Calculated properties

MoNiCu2 in P4mm
functional: PBEsol
E_f: 0.05 eV per atom

hexagonal Cu3Ge in P63/mmc, No. 194
functional: LDA
near-Fermi-level density of states (DOS, window half-width ≈ 0.4 eV): 0.273 states/eV per atom

hexagonal ScMnGe(10-10) slab in P-62m, No. 189, 22.6 Å thick layer
functional: HSE06
remark: doubtful: it includes the strain energy of another functional's geometry
surface energy: 1.62 J m⁻²

orthorhombic Zr6FeNi in Fmmm, No. 69
functional: SOGGA
calculated energy band gap: 0.00 eV

Fe3Co2Pd in P4/mmm, (101) surface, 10.4 Å film
functional: r2SCAN
net magnetization: 2.19 μB/atom

Fe2B in I4/mcm, Li substituting for Fe, 1 in 16
functional: r2SCAN
near-Fermi-level density of states (DOS, window half-width ≈ 0.4 eV): 0.454 states/eV per atom
spin polarization ratio near the Fermi energy: -33.87 %
total spin magnetic moment of the cell: 32.86 μ_B
largest local spin magnetic moment μ_spin: 2.400 μ_B

cubic HfZrMoZn(110) slab in F-43m, No. 216, 7.0 Å thick layer
functional: HSE06
work function: 4.37 eV

trigonal Ni2CuIn2(11-20) slab in P3m1, No. 156, 8.4 Å thick layer
functional: TASK
work function: 4.15 eV

rhombohedral AuSn2Sb(11-20) slab in R-3m, No. 166, 6.3 Å thick layer
functional: HISS
calculated energy band gap: 0.00 eV

cubic Fe3Ge in Fm-3m, No. 225
functional: PET-OMat-S (machine-learned potential)
V/N: 11.6 A^3/atom
measured: Fe3Ge (P63/mmc): volume 12.21 Å³/atom (diffraction)

trigonal Ga2Al2P3As(11-20) slab in P3m1, No. 156, 3.9 Å thick layer
functional: r²SCAN+D4
electron affinity: 3.71 eV

Co2Pt3Ni in P-3m1
functional: r2SCAN
calculated energy band gap: 0.00 eV